{"compound": "Sr₂InTaO₆", "space_group": "I4/m", "method": "HSE06@PBE", "computed direct band gap [eV]": 6.088, "observed": "Sr2InTaO6 (P21/c): band gap = 3.84 eV (powder, diffuse reflectance)"}
{"compound": "NaGaSTe", "space_group": "R3m", "method": "revPBE+D3(BJ)", "computed direct band gap [eV]": 0.997}
{"compound": "HfZrTi₂O₈", "space_group": "Pm", "method": "GGA-PBE", "computed direct band gap [eV]": 2.923}
{"compound": "wurtzite ZnS", "method": "revPBE+D3(BJ)", "computed direct band gap [eV]": 2.381, "observed": "band gap = 3.91 eV (2H, 2 K, gap at Gamma)"}
{"compound": "Au₄OS", "space_group": "P4̄3m", "method": "GGA-PBEsol", "computed direct band gap [eV]": 1.088}
{"compound": "MgZn2O3", "space_group": "P-3m1", "system": "+3% biaxial strain in the (0001) plane", "method": "GW (G0W0 from PBE)", "computed direct band gap [eV]": 3.151, "observed": "MgZn2O3 (alloy, P63mc): band gap = 3.99 eV (film, optical transmission)"}
{"compound": "HfPtS₄", "space_group": "P2/m", "method": "GGA-PBE", "computed direct band gap [eV]": 0.917}
{"compound": "LaPbAlTiO₆", "space_group": "F4̄3m", "system": "under uniaxial strain of +3% in the [001] direction", "method": "HSEsol", "computed direct band gap [eV]": 4.148}